First-principles data

| crystal | space group | functional | result | observed |
|---|---|---|---|---|
| SnTaTi2 | Cmcm | linear response in r²SCAN | electron-phonon mass enhancement parameter λ at the r2SCAN level 0.49 | - |
| CeCo4B4-type Rh4YB4 | - | the RPA on the volume (on r²SCAN's orbitals) | equilibrium volume V_0 within the random phase approximation (RPA) 11.59 Å³ per atom | volume = 11.59 Å³/atom (diffraction) |
| Ga2Co3Ge | Cmmm | r2SCAN meta-GGA | heat of formation -0.10 eV per atom | - |
| CuLaOS | P4/nmm | r2SCAN meta-GGA | calculated density 6.17 g/cm^3; energy relative to competing phases -22 meV per atom; cohesive energy of the solid 5.67 eV per atom | density = 6.14 g/cm³ (measured density) |
| CuAg5 | P4/mmm | r2SCAN meta-GGA | shear modulus of elasticity 29 GPa; Young's modulus 81 GPa | - |
| ZrLi2TeO6 | R3 | HSE06 hybrid DFT | volume per atom 10.7 Å³ per atom | volume = 10.69 Å³/atom (diffraction) |
| RuAsP | P2/m | r2SCAN meta-GGA | first-step gravimetric O2 capacity 9.7 % | - |
| Sc5S2 | C2/c | r2SCAN meta-GGA | net magnetization 0.00 μ_B/atom | - |
| In3AsTe3 | Cm | HSE06 hybrid DFT | theoretical band gap E_g 0.45 eV | - |
| Cd2Ag4Gd3 | I4/mmm | r2SCAN meta-GGA | shear modulus of elasticity 24 GPa; Young's modulus 64 GPa | - |
| Co8Fe | I4/mmm | r2SCAN meta-GGA | largest atomic magnetic moment 2.98 μB; J_s 2.13 T; absolute value of the spin polarization at E_F 69 %; energy of the lowest non-ferromagnetic order relative to the ferromagnetic state 105 meV per magnetic atom | - |
| AgBSe2 | I-42d | HSE06+D3 | theoretical band gap E_g 2.46 eV | - |